First-principles data

We ran vdW-DF-cx on ordered Hf0.5Ti0.5NbO4 (C222, No. 21) (remark: doubtful: it includes the strain energy of another functional's geometry) and found that its E_form is -3.0 eV/atom.
When Co3PdSi8 (Pmmm, No. 47) is calculated with PET-OMat-S (machine-learned potential), the E_form is -0.4 eV/atom.
We ran PBEsol on Mo3B (Cmcm, No. 63) (remark: doubtful: it includes the strain energy of another functional's geometry) and found that its E_form is -0.2 eV/atom.
We ran PBE on CdZn2O3 (Cm, No. 8) and found that its E_form is -1.3 eV/atom.
We ran PBE+U on Na2La2Cr3O10 (Immm, No. 71) and found that its E_form is -2.6 eV/atom.
We ran rev-vdW-DF2 on KInClBr (Amm2) and found that its E_form is -1.4 eV/atom.
When Ni2Co5Pt3 (P3m1, No. 156) is calculated with PW91 (remark: doubtful: it includes the strain energy of another functional's geometry), the E_form is 0.1 eV/atom.
When WHfS4 (I-4, No. 82) is calculated with PBE, the E_form is -0.6 eV/atom.
We ran PBEsol on Au3CuSn4 (P2/m, No. 10) and found that its E_form is -0.2 eV/atom.
We ran BLYP on In3As2Sb (Imm2, No. 44) and found that its E_form is -0.3 eV/atom.
We ran LAK on ordered W0.75Mo0.25S3 (P4/mmm, No. 123) (remark: doubtful: it includes the strain energy of another functional's geometry) and found that its E_form is 0.0 eV/atom.
When ordered Ta0.25Nb0.75N (C2, No. 5) is calculated with LDA (remark: doubtful: it includes the strain energy of another functional's geometry), the E_form is -1.5 eV/atom.
We ran r2SCAN+D3(BJ) on NaCu3O2 (R-3m, No. 166) (remark: doubtful: it includes the strain energy of another functional's geometry) and found that its E_form is -0.7 eV/atom.
When CuZnS2 (P-4m2, No. 115) is calculated with PBE, the E_form is -0.5 eV/atom.
When Ba6N2PSb (P4/mmm, No. 123) is calculated with PET-OMat-S (machine-learned potential), the E_form is -0.7 eV/atom.
When ordered SnS1.75Se0.25 (R3m, No. 160) is calculated with revTPSS (remark: doubtful: it includes the strain energy of another functional's geometry), the E_form is -0.5 eV/atom.
When Ag2CdMg (P4/mmm) is calculated with LDA (remark: doubtful: it includes the strain energy of another functional's geometry), the E_form is -0.1 eV/atom.
When indium monotelluride (P63/mmc, No. 194) is calculated with rev-vdW-DF2, the E_form is -0.4 eV/atom. Experiment gives InTe (I4/mcm) a formation enthalpy of -71.2 kJ/mol (298.15 K, direct synthesis in a calorimetric bomb).
We ran PET-OMat-S (machine-learned potential) on ZrSn3S8 (R-3m, No. 166) and found that its E_form is -0.6 eV/atom.
We ran PBEsol on AlGaSb2 (P3m1) and found that its E_form is -0.1 eV/atom.
We ran PET-MAD-S 1.6 (machine-learned potential) on Ta3WC2 (P-3m1) (P-3m1 order with 12% unlike pairs) and found that its E_form is -0.5 eV/atom.
When HfSi2O6 (C222, No. 21) is calculated with MACE-MPA-0 (machine-learned potential), the E_form is -3.1 eV/atom.
We ran r2SCAN+D3(BJ)-ATM on ordered InP0.2As0.8 (I-4, No. 82) and found that its E_form is -0.4 eV/atom.
We ran SevenNet-l3i5 (machine-learned potential) on HgAsSe3 (C2/m) (remark: doubtful: it includes the strain energy of another functional's geometry) and found that its E_form is 0.0 eV/atom.